| compound | space group | system | experiment | method | volume per atom [A^3/atom] |
|---|---|---|---|---|---|
| ordered K₀.₅Li₀.₅S | P6₃/mmc | - | - | SevenNet-0 (machine-learned potential) | 24.1 |
| Zn₂Co₆CSe | P4/mmm | - | - | MACE-MPA-0 (machine-learned potential) | 13.2 |
| Mg2STe | P4/mmm | - | - | DFT (PBEsol) | 21.8 |
| K2In2Fe2O7 | P-31m | - | - | PBE+U | 14.4 |
| A15 GaMo₃ | Pm3̄n | uniaxial [001] strain of -0.75% | unstrained GaMo3 (Pm-3n): volume 15.06 Å³/atom (30 K, diffraction) | r2SCAN meta-GGA | 15.0 |
| zinc-blende SiGe | F-43m | +2.4% biaxial strain in the (110) plane | - | r2SCAN meta-GGA | 22.3 |
| rock-salt NbC | - | - | volume 11.16 Å³/atom (diffraction) | DFT (PBE) | 11.4 |
| NbTi3Si4 | Pmmm | - | - | PET-MAD-S 1.6 (machine-learned potential) | 14.8 |
| FeTiSr₂O₆ | Fm3̄m | uniaxial [110] strain of -1.5% | - | PET-OMat-S (machine-learned potential) | 12.1 |
| TiTaSi2 | Pmmm | - | - | DFT (PBE) | 15.2 |
| SrC₂N₂Te₂ | C2/c | - | - | DFT (PBEsol) | 22.9 |
| AlGaIn₄N₆ | P3m1 | uniaxial [112̄0] strain of +1% | - | DFT-LDA | 13.7 |
| Sb2Se3 | Pnma | +1.5% uniaxial strain along [010] | unstrained Sb2Se3 (Pnma): volume 26.92 Å³/atom (diffraction) | MACE-MPA-0+D3(BJ) (machine-learned potential) | 27.5 |
| SnGa₂V₅ | Fmmm | - | - | DFT (PBE) | 14.9 |
| SiC | P6̄m2 | uniaxial [11̄00] strain of +1% | unstrained SiC (24-layer polytype, R3m): volume 10.37 Å³/atom (diffraction) | rev-vdW-DF2 | 13.9 |
| AlB₃Sb₄ | P6̄m2 | - | - | PBE+D3(BJ) | 21.2 |
| fcc Ti | - | - | Ti (P63/mmc): volume 17.66 Å³/atom (diffraction) | DFT (PBEsol) | 16.7 |
| Bi₂Sn₂Ni₃ | Cm | - | - | DFT (PBEsol) | 18.9 |
| Ru₃MoHf₂Si₃ | Amm2 | - | - | DFT (PBEsol) | 14.8 |
| NiIrGe | P6₃/mmc | - | - | MACE-MPA-0 (machine-learned potential) | 13.1 |
| Cr₂MgO₄ | I4₁/amd | (001) biaxial strain, ε = +2% | unstrained Cr2MgO4 (I41/amd): volume 10.31 Å³/atom (diffraction) | r2SCAN meta-GGA | 10.5 |
| HfSnS4 | Cmmm | -2% biaxial strain in the (001) plane | - | DFT (PBE) | 22.8 |
| Li₂Ba | P6/mmm | - | - | r2SCAN meta-GGA | 38.3 |
| WN | P6₃/mmc | - | WN (P-6m2): volume 10.23 Å³/atom (diffraction) | DFT (PBE) | 10.3 |